When tetragonal gallium tin telluride Ga₂SnTe [I4̄2d, tetragonal] is calculated with r2SCAN+rVV10, the lattice thermal conductivity along a at 300 K by the Boltzmann equation in r2SCAN is 9.72 W/(m K), the lattice thermal conductivity along b at 300 K by the Boltzmann equation in r2SCAN is 9.72 W/(m K), the lattice thermal conductivity along c at 300 K by the Boltzmann equation in r2SCAN is 8.45 W/(m K), the free path beyond which half of the heat is carried at 300 K by the Boltzmann equation in r2SCAN is 144.6 nm, the mean lattice thermal conductivity with one isotope of each element at 300 K by the Boltzmann equation in r2SCAN is 9.47 W/(m K) and the share of the heat-carrying phonons' scattering that is by four-phonon collisions at 300 K by the Boltzmann equation in r2SCAN is 13.4 %.
When cubic sodium strontium bromide Na₆SrBr₈ [Fm3̄m, cubic] is calculated with DFT (r2SCAN), the lattice thermal conductivity along a at 300 K by the Boltzmann equation in r2SCAN is 0.97 W/(m K), the lattice thermal conductivity along b at 300 K by the Boltzmann equation in r2SCAN is 0.97 W/(m K), the lattice thermal conductivity along c at 300 K by the Boltzmann equation in r2SCAN is 0.97 W/(m K), the free path beyond which half of the heat is carried at 300 K by the Boltzmann equation in r2SCAN is 17.5 nm, the mean lattice thermal conductivity with one isotope of each element at 300 K by the Boltzmann equation in r2SCAN is 0.97 W/(m K) and the share of the heat-carrying phonons' scattering that is by four-phonon collisions at 300 K by the Boltzmann equation in r2SCAN is 15.3 %.
We ran DFT (r2SCAN) on Pb2O3 [P21/c] and found that its lattice thermal conductivity along a at 300 K by the Boltzmann equation in r2SCAN is 1.80 W/(m K), its lattice thermal conductivity along b at 300 K by the Boltzmann equation in r2SCAN is 2.16 W/(m K), its lattice thermal conductivity along c at 300 K by the Boltzmann equation in r2SCAN is 2.08 W/(m K), its free path beyond which half of the heat is carried at 300 K by the Boltzmann equation in r2SCAN is 17.8 nm, its mean lattice thermal conductivity with one isotope of each element at 300 K by the Boltzmann equation in r2SCAN is 2.00 W/(m K) and its share of the heat-carrying phonons' scattering that is by four-phonon collisions at 300 K by the Boltzmann equation in r2SCAN is 8.5 %.
When orthorhombic Ca₂ZnSe₂S [Cmc2₁, orthorhombic] is calculated with DFT (r2SCAN), the lattice thermal conductivity along a at 300 K by the Boltzmann equation in r2SCAN is 1.56 W/(m K), the lattice thermal conductivity along b at 300 K by the Boltzmann equation in r2SCAN is 2.05 W/(m K), the lattice thermal conductivity along c at 300 K by the Boltzmann equation in r2SCAN is 2.23 W/(m K), the free path beyond which half of the heat is carried at 300 K by the Boltzmann equation in r2SCAN is 28.1 nm, the mean lattice thermal conductivity with one isotope of each element at 300 K by the Boltzmann equation in r2SCAN is 1.96 W/(m K) and the share of the heat-carrying phonons' scattering that is by four-phonon collisions at 300 K by the Boltzmann equation in r2SCAN is 14.3 %.
When Sc2SiTe4 [C2/m] is calculated with r2SCAN+rVV10, the lattice thermal conductivity along a at 300 K by the Boltzmann equation in r2SCAN is 0.98 W/(m K), the lattice thermal conductivity along b at 300 K by the Boltzmann equation in r2SCAN is 1.47 W/(m K), the lattice thermal conductivity along c at 300 K by the Boltzmann equation in r2SCAN is 1.08 W/(m K), the free path beyond which half of the heat is carried at 300 K by the Boltzmann equation in r2SCAN is 9.5 nm, the mean lattice thermal conductivity with one isotope of each element at 300 K by the Boltzmann equation in r2SCAN is 1.18 W/(m K) and the share of the heat-carrying phonons' scattering that is by four-phonon collisions at 300 K by the Boltzmann equation in r2SCAN is 11.0 %.
We ran DFT (r2SCAN) on hexagonal dysprosium indate and found that its lattice thermal conductivity along a at 300 K by the Boltzmann equation in r2SCAN is 11.62 W/(m K), its lattice thermal conductivity along b at 300 K by the Boltzmann equation in r2SCAN is 11.62 W/(m K), its lattice thermal conductivity along c at 300 K by the Boltzmann equation in r2SCAN is 13.46 W/(m K), its free path beyond which half of the heat is carried at 300 K by the Boltzmann equation in r2SCAN is 141.3 nm, its mean lattice thermal conductivity with one isotope of each element at 300 K by the Boltzmann equation in r2SCAN is 12.40 W/(m K) and its share of the heat-carrying phonons' scattering that is by four-phonon collisions at 300 K by the Boltzmann equation in r2SCAN is 3.6 %.
When tetragonal copper zinc aluminum telluride CuZn₂AlTe₄ [I4̄2m, tetragonal] is calculated with r2SCAN+rVV10, the lattice thermal conductivity along a at 300 K by the Boltzmann equation in r2SCAN is 12.62 W/(m K), the lattice thermal conductivity along b at 300 K by the Boltzmann equation in r2SCAN is 12.62 W/(m K), the lattice thermal conductivity along c at 300 K by the Boltzmann equation in r2SCAN is 12.33 W/(m K), the free path beyond which half of the heat is carried at 300 K by the Boltzmann equation in r2SCAN is 227.6 nm, the mean lattice thermal conductivity with one isotope of each element at 300 K by the Boltzmann equation in r2SCAN is 12.87 W/(m K) and the share of the heat-carrying phonons' scattering that is by four-phonon collisions at 300 K by the Boltzmann equation in r2SCAN is 16.4 %.
When hexagonal gallium telluride is calculated with r2SCAN+rVV10, the lattice thermal conductivity along a at 300 K by the Boltzmann equation in r2SCAN is 17.96 W/(m K), the lattice thermal conductivity along b at 300 K by the Boltzmann equation in r2SCAN is 17.96 W/(m K), the lattice thermal conductivity along c at 300 K by the Boltzmann equation in r2SCAN is 1.80 W/(m K), the free path beyond which half of the heat is carried at 300 K by the Boltzmann equation in r2SCAN is 128.2 nm, the mean lattice thermal conductivity with one isotope of each element at 300 K by the Boltzmann equation in r2SCAN is 13.22 W/(m K) and the share of the heat-carrying phonons' scattering that is by four-phonon collisions at 300 K by the Boltzmann equation in r2SCAN is 13.0 %. Measurements on GaTe (C2/m) find a thermal conductivity of 8 W/(m K) (single crystal, 300 K, laser flash).
We ran DFT (r2SCAN) on monoclinic La₂C₂Se [C2/c, monoclinic] (remark: without scattering by electrons; metallic, and in good metals electrons carry most of the heat; the lattice part leaves out scattering by electrons, so may be too high) and found that its lattice thermal conductivity along a at 300 K by the Boltzmann equation in r2SCAN is 3.76 W/(m K), its lattice thermal conductivity along b at 300 K by the Boltzmann equation in r2SCAN is 3.10 W/(m K), its lattice thermal conductivity along c at 300 K by the Boltzmann equation in r2SCAN is 3.48 W/(m K), its mean lattice thermal conductivity with one isotope of each element at 300 K by the Boltzmann equation in r2SCAN is 3.49 W/(m K) and its lattice thermal conductivity in its best direction at 300 K by the Boltzmann equation in r2SCAN is 3.76 W/(m K).
We ran DFT (r2SCAN) on rhombohedral ordered MgTe₀.₂₅Se₀.₇₅ [R3m, rhombohedral] and found that its lattice thermal conductivity along a at 300 K by the Boltzmann equation in r2SCAN is 14.64 W/(m K), its lattice thermal conductivity along b at 300 K by the Boltzmann equation in r2SCAN is 14.64 W/(m K), its lattice thermal conductivity along c at 300 K by the Boltzmann equation in r2SCAN is 9.12 W/(m K), its free path beyond which half of the heat is carried at 300 K by the Boltzmann equation in r2SCAN is 75.6 nm, its mean lattice thermal conductivity with one isotope of each element at 300 K by the Boltzmann equation in r2SCAN is 13.76 W/(m K) and its share of the heat-carrying phonons' scattering that is by four-phonon collisions at 300 K by the Boltzmann equation in r2SCAN is 15.0 %.
When orthorhombic K₂S₃ (potassium trisulfide) [Cmc2₁, orthorhombic] is calculated with DFT (r2SCAN), the lattice thermal conductivity along a at 300 K by the Boltzmann equation in r2SCAN is 0.96 W/(m K), the lattice thermal conductivity along b at 300 K by the Boltzmann equation in r2SCAN is 1.00 W/(m K), the lattice thermal conductivity along c at 300 K by the Boltzmann equation in r2SCAN is 0.80 W/(m K), the free path beyond which half of the heat is carried at 300 K by the Boltzmann equation in r2SCAN is 8.0 nm, the mean lattice thermal conductivity with one isotope of each element at 300 K by the Boltzmann equation in r2SCAN is 0.92 W/(m K) and the share of the heat-carrying phonons' scattering that is by four-phonon collisions at 300 K by the Boltzmann equation in r2SCAN is 14.2 %.
When tetragonal magnesium beryllium tin arsenide MgBeSn₂As₄ [I4̄, tetragonal] is calculated with r2SCAN+rVV10, the lattice thermal conductivity along a at 300 K by the Boltzmann equation in r2SCAN is 16.42 W/(m K), the lattice thermal conductivity along b at 300 K by the Boltzmann equation in r2SCAN is 16.42 W/(m K), the lattice thermal conductivity along c at 300 K by the Boltzmann equation in r2SCAN is 14.98 W/(m K), the free path beyond which half of the heat is carried at 300 K by the Boltzmann equation in r2SCAN is 212.3 nm, the mean lattice thermal conductivity with one isotope of each element at 300 K by the Boltzmann equation in r2SCAN is 16.55 W/(m K) and the share of the heat-carrying phonons' scattering that is by four-phonon collisions at 300 K by the Boltzmann equation in r2SCAN is 9.5 %.